Simulation summary

GLLB-SC predicts that trigonal CdZn5Se6 in P3m1 has a computed lowest direct band-gap energy E_dir of 1.876 eV. Experiment gives CdZn5Se6 (alloy, F-43m) a band gap of 2.43 eV (295 K, free-exciton photoluminescence). DFT (r2SCAN) gives CsCl-type RbI in Pm-3m (biaxially strained by -2% in the (001) plane) a computed lowest direct band-gap energy E_dir of 4.433 eV. As measured, unstrained RbI (rocksalt, Fm-3m) has a band gap of 6.1 eV. DFT-LDA predicts that trigonal In4Te2SeS in P3m1 (biaxially strained by -3% in the (0001) plane) has a computed lowest direct band-gap energy E_dir of 0.307 eV. PW91 predicts that rock salt AgBr has a computed lowest direct band-gap energy E_dir of 2.450 eV. Experiment gives AgBr (phase not stated) a smallest direct gap of 4.44 eV (4.2 K, exciton peak plus binding energy, optical absorption). hybrid DFT (HSE06) predicts that hexagonal Y2ScAlO6 in P-6m2 (pressure: 3 GPa) has a computed lowest direct band-gap energy E_dir of 4.924 eV. DFT (PBE) gives AgCuAl2Se4 in I-4 a computed lowest direct band-gap energy E_dir of 0.990 eV. DFT (PBEsol) gives trigonal CdZnSe2 in P3m1 a computed lowest direct band-gap energy E_dir of 0.662 eV. In the lab, CdZnSe2 (alloy, F-43m) shows a band gap of 2.1 eV (experimental value quoted from Adachi's 2009 compilation). PBE0@PBE predicts that trigonal AlBN2 in P-3m1 (pressure: 2 GPa) has a computed lowest direct band-gap energy E_dir of 3.949 eV. HSE06@PBE gives ilmenite LiNbO3 (biaxially strained by -1.5% in the (0001) plane) a computed lowest direct band-gap energy E_dir of 5.921 eV. In experiments on unstrained LiNbO3 (R3c), the smallest direct gap is 4.0 eV (single crystal, 298 K, direct transition). GW (G0W0 from PBE) predicts that cubic antiperovskite Na3OCl has a computed lowest direct band-gap energy E_dir of 4.361 eV. HSEsol predicts that monoclinic InGa3O6 in Cm has a computed lowest direct band-gap energy E_dir of 2.906 eV. Measurements on In0.5Ga1.5O3 (alloy, monoclinic beta-Ga2O3 type (dominant), C2/m) find a band gap of 4.55 eV (film). HSEsol gives monoclinic NaScSi2O6 in C2/c a computed lowest direct band-gap energy E_dir of 7.014 eV. HSE06@PBE predicts that trigonal GeBi4Te7 in P-3m1 (pressure: 4 GPa) (remark: doubtful: the step to a band edge, which was taken from another method's bands, may not hold here) has a computed lowest direct band-gap energy E_dir of 0.535 eV. Experiment gives GeBi4Te7 (layered, alternating Bi2Te3 quintuple and GeBi2Te4 septuple layers, PbBi4Te7 type, P-3m1) at ambient pressure a band gap of 0.17 eV (single crystal, 23 K, ARPES). revTPSS predicts that monoclinic HfO2 has a computed lowest direct band-gap energy E_dir of 4.175 eV. Measurements on it find a smallest direct gap of 5.61 eV (monoclinic, powder, 300 K, diffuse reflectance). GW (G0W0 from PBE) predicts that monoclinic HfPtS2Se2 in Pm has a computed lowest direct band-gap energy E_dir of 1.387 eV. DFT-LDA predicts that ZrSiO4 in I41/amd (-0.75% biaxial strain in the (001) plane) has a computed lowest direct band-gap energy E_dir of 4.920 eV. DFT (PBEsol) predicts that monoclinic SnGe3O8 in C2/m has a computed lowest direct band-gap energy E_dir of 1.206 eV. HSE06@PBE predicts that MgSnO2 in P4/nmm has a computed lowest direct band-gap energy E_dir of 2.364 eV. DFT (PBE) predicts that rhombohedral In3AlP2As2 in R3m (ε_[1-100] = -0.75%, uniaxial) has a computed lowest direct band-gap energy E_dir of 0.298 eV. DFT (PBEsol) predicts that trigonal InAl2As3 in P3m1 has a computed lowest direct band-gap energy E_dir of 0.794 eV. HSE06+D3(BJ) predicts that tetragonal Cs3Rb2Br2I3 in I4/mmm has a computed lowest direct band-gap energy E_dir of 4.812 eV. GW (G0W0 from PBE) predicts that Hf3ZrO8 in P-4m2 has a computed lowest direct band-gap energy E_dir of 6.098 eV. PBE0@PBE predicts that K2SnWF12 in Cmmm has a computed lowest direct band-gap energy E_dir of 5.484 eV. DFT (PBEsol) predicts that HfTi3O8 in C222 (+4.5% biaxial strain in the (010) plane, other dimensions held) has a computed lowest direct band-gap energy E_dir of 2.035 eV. DFT (r2SCAN) gives tetragonal SiO2 in I4/mmm (under biaxial strain of +1.5% in the (001) plane, other dimensions fixed) a computed lowest direct band-gap energy E_dir of 5.990 eV. Experiment gives unstrained SiO2 (P42/mnm) an optical gap of 8.75 eV (single crystal, 290 K, optical absorption threshold). r2SCAN+rVV10 predicts that 2H-WSe2 (biaxially strained by +2.4% in the (0001) plane) has a computed lowest direct band-gap energy E_dir of 1.325 eV. In the lab, unstrained WSe2 (P63/mmc) shows a smallest direct gap of 1.62 eV (spectroscopic ellipsometry). DFT (PBEsol) predicts that orthorhombic Si2GeO6 in C222 (pressure: 10 GPa) has a computed lowest direct band-gap energy E_dir of 4.843 eV. PBE0@PBE gives W2Mo2SSe7 in P3m1 (-1.5% biaxial strain in the (0001) plane) a computed lowest direct band-gap energy E_dir of 2.741 eV. PBE+D3(BJ) predicts that monoclinic WMoSSe3 in Cm (biaxially strained by -0.8% in the (100) plane) has a computed lowest direct band-gap energy E_dir of 1.113 eV. DFT (PBEsol) gives orthorhombic Cs2PbO3 in Cmcm (under biaxial strain of +3% in the (001) plane, other dimensions fixed) a computed lowest direct band-gap energy E_dir of 1.472 eV. vdW-DF-cx gives orthorhombic HfSiO4 in Cmmm a computed lowest direct band-gap energy E_dir of 1.761 eV. DFT (PBEsol) predicts that tetragonal perovskite BaTiO3 (biaxially strained by +2% in the (110) plane) has a computed lowest direct band-gap energy E_dir of 2.139 eV. When unstrained BaTiO3 (tetragonal, P4mm) is measured, the smallest direct gap is 3.13 eV (single crystal, 298 K, from k^2 extrapolation, optical absorption edge).